According to PET-OMat-S (machine-learned potential), In6P5As in C222, orthorhombic has a shear modulus (Hill average) of 30.41 GPa and a Young's modulus (Hill average) of 77.33 GPa.
According to rigid-ion Morse (force field), GeSiO4 in P21/c, monoclinic has a shear modulus (Hill average) of 152.8 GPa and a Young's modulus (Hill average) of 390.1 GPa.
At the PET-MAD-S 1.6 (machine-learned potential) level, MgTiB4 in Immm, orthorhombic shows a shear modulus (Hill average) of 151.7 GPa, a Young's modulus (Hill average) of 341.1 GPa, a highest zone-centre vibration of the computed cell of 794.4 cm⁻¹, an energy of mixing from MgB2 and TiB2 in the P6/mmm structure of 36.94 meV/atom, a Poisson's ratio (Hill average) of 0.125 and a longitudinal speed of sound in a polycrystal of 9.958 km/s.
At the MACE-MPA-0 (machine-learned potential) level, Cu shows a shear modulus (Hill average) of 45.76 GPa, a Young's modulus (Hill average) of 122.9 GPa, an elastic constant C11 of 157.6 GPa, an elastic constant C12 of 117.4 GPa, an elastic constant C44 of 78.57 GPa and a Poisson's ratio (Hill average) of 0.343. In experiments on Cu (Fm-3m), the shear modulus is 47 GPa (298 K), the Young's modulus is 120 GPa (fcc), the C11 is 169 GPa, the C12 is 122 GPa (cubic, 298 K), the C44 is 75.4 GPa (cubic, single crystal, 298 K) and the Poisson's ratio is 0.35 (annealed).
At the rigid-ion Morse (force field) level, ZrSnGe2O8 in P-1, triclinic shows a shear modulus (Hill average) of 131.1 GPa, a Young's modulus (Hill average) of 338.9 GPa, a highest zone-centre vibration of the computed cell of 871.2 cm⁻¹, a Poisson's ratio (Hill average) of 0.293, a longitudinal speed of sound in a polycrystal of 8.212 km/s and a transverse speed of sound in a polycrystal of 4.442 km/s.
According to PET-OMat-S (machine-learned potential), CoNi2Cu in P4mm, tetragonal has a shear modulus (Hill average) of 79.87 GPa, a Young's modulus (Hill average) of 209.2 GPa, an elastic constant C11 of 324.5 GPa, an elastic constant C12 of 82.59 GPa, an elastic constant C13 of 149.1 GPa and an elastic constant C33 of 241.8 GPa.
At the EAM (force field) level, FePtNi6 in P4/mmm, tetragonal shows a shear modulus (Hill average) of 70.98 GPa, a Young's modulus (Hill average) of 188.9 GPa, an elastic constant C11 of 241.7 GPa, an elastic constant C12 of 158.3 GPa, an elastic constant C13 of 163.8 GPa and an elastic constant C33 of 218.4 GPa.
At the PET-OMAD-S (machine-learned potential) level, Hf3NbN4 in C2/m, monoclinic shows a shear modulus (Hill average) of 151.5 GPa, a Young's modulus (Hill average) of 380.4 GPa, a Poisson's ratio (Hill average) of 0.256, a longitudinal speed of sound in a polycrystal of 6.024 km/s, a transverse speed of sound in a polycrystal of 3.452 km/s and an elastic Debye temperature of 510.7 K.